Calculated properties

B27 iron monoboride
functional: DFT (r2SCAN)
V/N: 8.1 Å³ per atom
expt.: volume = 8.23 Å³/atom (300 K, diffraction)

Cu2SnS3 (space group Cc), +1% uniaxial strain along [001], other dimensions held
functional: MACE-MPA-0+D3(BJ) (machine-learned potential)
lowest Γ-point phonon frequency excluding acoustic modes (imaginary reported as negative): 55.66 cm^-1

Cu3Au-type Cu3Pt, +1% uniaxial strain parallel to [110]
functional: MEAM (force field)
strain energy E_s: 0.510 meV atom⁻¹
uniaxial stress (+ tensile, − compressive): 1.256 GPa

BiSbTe3 (space group Pmn21)
functional: DFT-LDA
calculated energy gap: 0.39 eV

MoPt2 (space group Fd-3m)
functional: WC
remark: doubtful
mean density of states in a window of roughly ±0.2 eV centred on E_F: 0.607 states/eV per atom

CuNb (space group Pmmn)
functional: PBEsol+DMFT
maximum PM-phase persistent d-shell moment: 0.096 Bohr magnetons
largest unscreened (instantaneous) d-shell local moment: 1.751 Bohr magnetons
mass enhancement m*/m: 1.102

Pt2Nb (space group Immm), +1% uniaxial strain parallel to [010]
functional: hybrid DFT (HSE06)
lowest Γ-point phonon frequency excluding acoustic modes (imaginary reported as negative): 105.6 cm^-1

Sr4SSe3 (space group P4/mmm)
functional: TM
remark: doubtful
electron effective mass: 0.39 m₀